We ran HSE06+D3(BJ) on α-selenium dioxide (uniaxially strained by -3.6% along [100], zero transverse strain) and found that its calculated smallest direct gap is 5.175 eV and its median energy of the optical transitions is 8.557 eV.

We ran MN15-L on Pb6Se5 (C2/m) and found that its density of states within about 0.4 eV of the Fermi level is 0.207 states/eV per atom.

When AgBC₄As₄ (P4̄3m) is calculated with G0W0+BSE, the binding energy of the lowest direct exciton is 1.498 eV, the energy of the lowest bright exciton is 3.905 eV, the onset of strong absorption (10 per μm) is 3.809 eV, the reflectance at 589 nm is 10.39 % and the refractive index at 589 nm is 1.951.

When HfTaAl (P6₃/mmc) (with the lattice vectors of HfZrAl) is calculated with DFT-PBEsol (remark: doubtful), the density of states within about 0.2 eV of the Fermi level is 0.469 states/eV per atom.

We ran PET-OMAD-S (machine-learned potential) on NaAlSiS₄ (I4̄) and found that its lowest optical phonon at the zone centre (negative if imaginary) is 74.75 cm⁻¹.

When GaAlAs₂ (P3m1) is calculated with r2SCAN+D3(BJ)-ATM, the volume is 22.6 Å³/atom.

When C2Cl4N3As (Cmcm) is calculated with rVV10, the shear modulus (Hill average) is 4.36 GPa, the Young's modulus (Hill average) is 11.86 GPa and the Poisson's ratio (Hill average) is 0.359.

We ran DFT-PBEsol on HfPdAuAl (F-43m) and found that its energy of formation is -0.68 eV/atom.

We ran rev-vdW-DF2 on Cs2SnGeI6 (R3m) (+1% uniaxial strain along [11-20]) and found that its calculated band gap is 0.31 eV. Experimentally, Cs2SnGeI6 (alloy, R3m) has a band gap of 1.5 eV (film, optical absorption).

When Sc₂InS (R3̄m) is calculated with MACE-MPA-0 (machine-learned potential), the energy of formation is -1.17 eV/atom.

We ran PBEsol+DMFT on TiV₃C₂N₂ (P6̄m2) and found that its largest lasting moment of a d shell in the paramagnet is 0.414 μB, its largest instantaneous moment of a d shell is 1.752 μB and its mass enhancement of the quasiparticles is 1.399.

When SbSe₂ (Pa3̄) is calculated with r2SCAN+D3(BJ), the density is 5.926 g/cm³, the mean distance to the nearest neighbour is 2.794 Å, the lattice constant a is 6.793 Å and the shortest distance from Sb to another atom is 2.794 Å.